DFT results

When VH (Cccm) is calculated with vdW-DF3-opt2, the average volume per atom is 7.8 A^3/atom.
When ErOF (P4/nmm) is calculated with r²SCAN, the average volume per atom is 11.4 A^3/atom.
We ran optB86b-vdW on MgAlInSe<sub>4</sub> (Imma) and found that its average volume per atom is 24.3 A^3/atom.
When CsLiAuBi (Ama2) is calculated with r²SCAN, the average volume per atom is 36.4 A^3/atom.
We ran r2SCAN+rVV10 on LaPt2Si2 (I4/mmm) and found that its average volume per atom is 18.2 A^3/atom.
When Ti3MoRh2 (P4/mmm) is calculated with r²SCAN, the average volume per atom is 15.0 A^3/atom.
When H<sub>4</sub>SnNCl<sub>3</sub> (R3) (1.5 GPa) is calculated with HSE06+D3, the average volume per atom is 18.0 A^3/atom.
We ran HSE12s on ScPt<sub>2</sub>Ag (I4/mmm) and found that its average volume per atom is 16.5 A^3/atom.
We ran AM05 on B1 AlN and found that its average volume per atom is 8.3 A^3/atom. In the lab, AlN (P63mc) shows a volume of 10.43 Å³/atom (diffraction).
When RuIrAu<sub>2</sub> (I-4m2) is calculated with OFR2, the average volume per atom is 15.3 A^3/atom.
When Ca<sub>4</sub>PbTe<sub>5</sub> (I4/mmm) is calculated with PET-OMAD-S (machine-learned potential), the average volume per atom is 31.7 A^3/atom.
We ran r2SCAN+D3(BJ)+SOC on BaRh<sub>2</sub>Sb<sub>2</sub> (I4/mmm) and found that its average volume per atom is 24.5 A^3/atom.
We ran MACE-MPA-0 (machine-learned potential) on Nb5Mo (Cmmm) and found that its average volume per atom is 17.7 A^3/atom.
When TaAlPt<sub>3</sub> (Cmcm) is calculated with SevenNet-0 (machine-learned potential), the average volume per atom is 16.0 A^3/atom.
When Cr<sub>3</sub>N<sub>2</sub> (R-3m) (uniaxial strain ∥ [1-100]: -2.4%) is calculated with SCAN+rVV10, the average volume per atom is 8.6 A^3/atom.
We ran BLYP on Li<sub>2</sub>CuAs (F-43m) and found that its average volume per atom is 14.2 A^3/atom.
When Au<sub>2</sub>HgGeTe<sub>4</sub> (I-42m) is calculated with HSE, the average volume per atom is 31.6 A^3/atom.
We ran PET-OMAD-S (machine-learned potential) on SrAg2S2 (P-3m1) and found that its average volume per atom is 21.3 A^3/atom.
When ReNi<sub>2</sub> (Cmcm) is calculated with r²SCAN, the average volume per atom is 11.8 A^3/atom.
When YScN<sub>2</sub> (Pmmn) (biaxial ε<sub>∥</sub> = +0.75%, (001) plane) is calculated with N12, the average volume per atom is 12.7 A^3/atom.
We ran MACE-MPA-0 (machine-learned potential) on Ag<sub>3</sub>PS<sub>2</sub>Te<sub>2</sub> (C2) (remark: doubtful: it relaxed to a cell whose proportions differ from the given one's by over 8%) and found that its average volume per atom is 26.3 A^3/atom.
When MgYScHfO<sub>6</sub> (R3) (biaxial ε<sub>∥</sub> = -2.4%, (0001) plane) is calculated with GGA-PBEsol, the average volume per atom is 11.7 A^3/atom.
We ran MACE-MPA-0 (machine-learned potential) on CdZnSn<sub>2</sub>As<sub>4</sub> (I-4) and found that its average volume per atom is 27.8 A^3/atom.
We ran SOGGA on BaSrF2 (R-3m) and found that its average volume per atom is 27.3 A^3/atom.